First-principles data

rhombohedral GdSc(BO3)2 [R-3, no. 148] by r2SCAN shifted to the HSE06 gap -> ordinary refractive index at 589 nm 1.83, refractive index nc at 589 nm 1.77
hexagonal ZrPdAl [P-62m, no. 189] by r2SCAN -> EFG Vzz (Zr) 3.22 ×10²¹ V/m², ηQ(Zr) 0.39, magnitude of e²qQ/h at the Zr site 13.7 MHz, highest nuclear quadrupole resonance frequency of zirconium 4.00 MHz, EFG Vzz (Al) 0.81 ×10²¹ V/m², ηQ(Al) 0.70
orthorhombic ZrMnSi [Pnma, no. 62] by r2SCAN -> ρλ along the worst axis 89.1 ×10⁻¹⁶ Ω m²
orthorhombic Fe8Sn2B3 [Pmmn, no. 59] by r2SCAN -> G-modulus 78.9 GPa, Young's modulus E 202 GPa, Poisson ratio 0.28, D_calc 7.89 g cm⁻³, K 150 GPa, universal elastic anisotropy index 0.21
orthorhombic SO2 [Aea2, no. 41] by r2SCAN+rVV10 shifted to the HSE06 gap -> real part of the refractive index for E ∥ a at 589 nm 1.73, index of refraction for b-polarized light (589 nm) 1.77, refractive index nc at 589 nm 1.59; vs experiment: SO2 (Aea2): refractive index = 1.48 (film, at 670 nm, 85 K, two-angle laser interferometry)
orthorhombic YMgO(BO3) [Pnma, no. 62] by HSE06 -> calculated minimum vertical gap between the valence and conduction bands 6.13 eV, calculated band-gap energy (incl. SOC) 6.13 eV
hexagonal Zr6Ni20P13 [P-6, no. 174] by r2SCAN -> L* value 74, CIELAB a* 3, b* 3, C* value in CIELAB color space 4
monoclinic LiGaTeS [Cc, no. 9] by r2SCAN shifted to the HSE06 gap -> refractive index in the long-wavelength limit 2.43, electronic dielectric constant 5.89, RI at 589 nm 2.61, long-wavelength birefringence 0.072, 589 nm birefringence 0.103, νd 9.5
orthorhombic Bi2CdIrO8 [Cmmm, no. 65] by r2SCAN -> magnetization M 0.00 μB per atom
Ca2Pd3AgAl4 [P-4m2] by r2SCAN -> cell volume per atom 19.3 Å³/atom
defect chalcopyrite MgGa2Se4 by r2SCAN+rVV10 shifted to the HSE06 gap -> ordinary refractive index at 589 nm 2.60, refractive index nc at 589 nm 2.62
tetragonal CaPt2AlGe [P4/nmm, no. 129] by r2SCAN -> cell volume per atom 18.5 Å³/atom